formula	space group	experimental value	theory	cell volume per atom [Å³ per atom]
Li7Ge2O6F3	P-31m	-	r2SCANh	8.2
orthorhombic CoTiVS4	Imma	-	DFT-r2SCAN	17.8
CoO2	I41/amd	CoO2 (Cm): volume = 10.12 Å³/atom (diffraction)	r2SCAN+U	10.2
tetragonal Li2MnN2	I41/amd	-	DFT-r2SCAN	7.8
Sr2NiRuO6	I4/m	-	DFT-r2SCAN	11.8
monoclinic NaVMoO6	Cm	-	r2SCAN+U	12.9
tetragonal Co2NiPd	P4/nmm	-	DFT-r2SCAN	11.9
zircon-type ScPO4	I41/amd	volume = 10.50 Å³/atom (diffraction)	DFT-r2SCAN	10.5
monoclinic Si2H6BrCl	Cm	-	r2SCAN+D4	16.8
orthorhombic Ba2SbCl	Pnma	-	r2SCAN+rVV10	38.1
cubic CsMgSb	P213	-	DFT-r2SCAN	40.0
monoclinic KLi2Be3P3	P21/m	-	DFT-r2SCAN	17.5
monoclinic K2CuNiCl6	P21/c	-	HSE06+D3	22.1
monoclinic CsTaS5	P21	-	r2SCAN+rVV10	29.6
SrSb2	P21/m	-	DFT-r2SCAN	32.6
hexagonal LaPd2Al3	P6/mmm	volume = 18.51 Å³/atom (diffraction)	DFT-PBEsol	18.2
monoclinic K8Cu3O8	C2/m	-	DFT-r2SCAN	15.9
rhombohedral K3Cu3P2	R-3m	volume = 23.53 Å³/atom (diffraction)	DFT-PBE	24.0
Ca2CuCoO4	P4/mmm	-	r2SCAN+U	11.8
orthorhombic LiCeCo	Pnma	-	DFT-r2SCAN	18.2
monoclinic SnWO4	C2/c	SnWO4 (Pnna): volume = 13.65 Å³/atom (diffraction)	DFT-r2SCAN	14.9
monoclinic LiMoF4	P2/c	-	DFT-r2SCAN	10.8
trigonal Cs2MoF6	P-3m1	-	DFT-PBE	20.5
tetragonal ordered Hg0.5Cd0.25Zn0.25Se	I-42m	-	r2SCAN+rVV10	27.0
tetragonal Li8LaSi4	I4/mmm	-	DFT-PBE	16.4
hexagonal Sm5MgBi3	P63/mcm	-	DFT-r2SCAN	29.1
monoclinic MgFeMo2O8	P2	-	r2SCAN+U	11.2
tetragonal Cs2BeCo2Se4	P42/nnm	-	DFT-r2SCAN	27.1
Fe3Br2Cl4	P31m	-	r2SCAN+rVV10	21.6
monoclinic NaCr2F6	C2/c	-	DFT-r2SCAN	12.0
monoclinic Cu2NiO3	C2/c	-	DFT-r2SCAN	9.6
ZrSnSe3	R-3	-	HSE06+D3	26.4